Benchmark for BaTiOF4 (Pbcm)

Volume: calculated: r²SCAN 13.99 Å³/atom; HSE 14.31 Å³/atom | experiment: 14.02 Å³/atom (diffraction)